Simulation summary

Within the learned potential PET-MAD, at its own relaxed structure and not DFT's, Rh2SrSe4 (space group Fd-3m, cubic) is found to have a volume in a learned potential, at its own relaxed structure of 24.75 Å³ per atom, a formation energy in a learned potential, at its own relaxed structures of -0.837 eV per atom and an energy above rivals in a learned potential, at its own relaxed structures of 213 meV per atom. WMn3O6 (space group P21/c, monoclinic) was studied in a learned potential, on a structure that the potential relaxed and DFT didn't, where its volume by a learned potential, on a structure that it relaxed and DFT didn't equals 10.98 Å³ per atom, its formation energy by a learned potential, on a structure that it relaxed and DFT didn't equals -2.169 eV per atom and its energy above rivals by a learned potential, on a structure that it relaxed and DFT didn't equals 25 meV per atom. Measurements on WMn3O6 (R-3) find a volume of 11.96 Å³/atom (diffraction). Within r2SCAN+U, V3P2O8 (space group P4332, cubic) is found to have a shear modulus of 91 GPa and a Young's modulus of 227 GPa. Within r2SCAN+rVV10, Ni2NbAs3 (space group Pnma, orthorhombic) is found to have a formation energy of -0.4 eV per atom. Within B3LYP, WIr2O6 (space group Pna21, orthorhombic) is found to have a volume of 11 Å³ per atom. ordered Hg0.2Zn0.8Se (space group P21, monoclinic) (light: lamp, lifetime: 1, gap: HSE06, bands: semilocal, electron mobility: 410, hole mobility: 23, shift: 0.12) was studied in HSE06, with r2SCAN's spin-orbit correction and a shift set by hand (remark: with an input set by hand), where its calculated band gap in the cell equals 1.88 eV. The (110) face of SnAu2Cs2 (space group I41/amd, tetragonal) was studied in r²SCAN, where its ionization potential equals 2.5 eV. Mo2O3 (space group R-3c, rhombohedral) (double counting: following, bands: r2scan, kelvin: 600) was studied in r2SCAN+DMFT at 600 K, where its share of one kind of magnetic ion in the states at the poorer edge of the gap by DMFT equals 0.00 %. MnZnSe2 (space group Pmn21, orthorhombic) was studied in r2SCAN+rVV10, where its bulk modulus equals 61 GPa. When Zn0.5Mn0.5Se (alloy) is measured, the bulk modulus is 55 GPa (ultrasonic). Within r²SCAN, the (101) face of Sn2Ge (space group C2/m, monoclinic) is found to have a work function of 4.2 eV. Ba3YWAs5 (space group P-1) was studied in r²SCAN, where its formation energy equals -1.1 eV per atom. Within r²SCAN, Al4PtGe5 (space group Cmcm, orthorhombic) (non-spin-polarized) is found to have a density of 5.28 g/cm³, a cohesive energy of 4.17 eV/atom and a states at Fermi level of 0.273 per eV per atom. Within r2SCAN+rVV10, Cu3WSe5 (space group C2) is found to have a volume of 24 Å³ per atom. Within r2SCAN+U, Ni6FeO7 (space group R-3) is found to have a shear modulus of 98 GPa and a Young's modulus of 254 GPa. Zr3SiO8 (space group I-42m, tetragonal) was studied in diffusion Monte Carlo on cohesion (with LDA's fixed nodes), where its cohesive energy by diffusion Monte Carlo equals 7.32 eV per atom. Fe3O2F5 (space group Cc, monoclinic) was studied in r2SCAN+U, where its calculated least direct gap equals 2.30 eV. Within r2SCAN+rVV10, Li2BiO5I (space group Pnnm, orthorhombic) is found to have a net magnetic moment of 0.0 μB per atom. Within r²SCAN, RuAu2O5 (space group Imma, orthorhombic) is found to have a density of 8.26 g/cm³, an energy above competing phases of 34 meV/atom and a cohesive energy of 3.92 eV/atom. Within r2SCAN+rVV10, TeO (space group P21, monoclinic) is found to have a density of 5.97 g/cm³, an energy above competing phases of 43 meV/atom and a cohesive energy of 3.47 eV/atom. Measurements on TeO (amorphous) find a density of 5.68 g/cm³. Al3HfSi (space group Cmcm, orthorhombic) was studied in r²SCAN, where its formation energy equals -0.2 eV per atom. Within r2SCAN+U, Mn4ZnO5 (space group P63mc, hexagonal) is found to have a formation energy of -1.9 eV per atom. TiO2 (space group P63/mmc, hexagonal) was studied in r2SCAN+rVV10, where its volume equals 11 Å³ per atom. In experiments on TiO2 (P42/mnm), the volume is 10.41 Å³/atom (diffraction). Within r²SCAN, PdAgF3 (space group R-3c, rhombohedral) is found to have a volume of 14 Å³ per atom. Within r2SCAN+rVV10, the (100) surface of NaTlBr4 (space group P21/c) is found to have a surface energy of 0.2 J/m². Within r2SCAN+U fit to orders, Monte Carlo, VCrO4 (space group Pmn21, orthorhombic) is found to have a Curie temperature by the fit to orders of 78 K. NiS2C2N2 (space group C2/m, monoclinic) was studied in r2SCAN+rVV10 (remark: the magnetic order is undecided), where its largest atomic moment equals 1.47 μB, its magnetisation equals 0.21 T and its lead of parallel spins over the best other order equals -3 meV per magnetic atom. As measured, it has an ordered moment of 1.75 μB (for Ni, at 1.5 K, by neutron diffraction, on a powder). MnCoYF7 (space group Pnma, orthorhombic) was studied in r2SCAN+U, where its formation energy equals -3.3 eV per atom. Ca5TeS4 (space group R-3m) was studied in the RPA on formation and cohesion (on r2SCAN's orbitals), where its formation energy by the RPA equals -2.31 eV per atom and its cohesive energy by the RPA equals 4.40 eV per atom. Within r²SCAN, PbNiHo (space group F-43m, cubic) (remark: 4f moments left out) is found to have a net magnetic moment of 0.0 μB per atom. AlNiGe2 (space group P-3m1, trigonal) was studied in r²SCAN, where its volume equals 17 Å³ per atom. Within r²SCAN, the (331) face of quaternary Heusler CoFeMnSi is found to have a surface energy of 2.4 J/m². Ti3SiO8 (space group P21/c, monoclinic) was studied in r2SCAN+U, where its density equals 4.25 g/cm³.